Calculated properties

YScO<sub>4</sub> (Cm)
functional: DFT (r2SCAN)
energy of formation: -3.2 eV/atom

Mn<sub>2</sub>Sb<sub>2</sub>O<sub>7</sub> (C2/m)
functional: r2SCAN+U
energy of formation: -1.7 eV/atom

alpha-Al<sub>2</sub>O<sub>3</sub> (R-3c)
functional: diffusion Monte Carlo on cohesion (with LDA's fixed nodes)
cohesive energy by diffusion Monte Carlo: 6.44 eV per atom
experiment: cohesive energy = 6.342 eV per atom (hexagonal, 0 K)

CuGd<sub>3</sub>O<sub>6</sub> (P-1)
functional: r2SCAN+U+rVV10
volume: 13 Å³/atom

L12 Ni<sub>3</sub>Fe (Pm-3m)
functional: PBEsol+DMFT at 600 K with a fixed double counting, paramagnetic
paramagnet's gap by DMFT: 0.0 eV
largest instantaneous local moment along one axis by DMFT: 2.78 μB
paramagnet's largest lasting local moment along one axis by DMFT: 2.56 μB

Co<sub>5</sub>Th (P6/mmm)
functional: DFT (r2SCAN)
energy of formation: 0.0 eV/atom
experiment: formation enthalpy = -102 kJ/mol (give or take 0.024, by direct synthesis calorimetry)

alpha-Ga<sub>2</sub>O<sub>3</sub>
functional: hybrid DFT (HSE06)
calculated least direct gap: 4.87 eV
experiment: smallest direct gap = 5.3 eV (α (corundum))

Al<sub>2</sub>BeSiN<sub>4</sub> (I-4)
functional: hybrid DFT (HSE06)
calculated least direct gap: 4.68 eV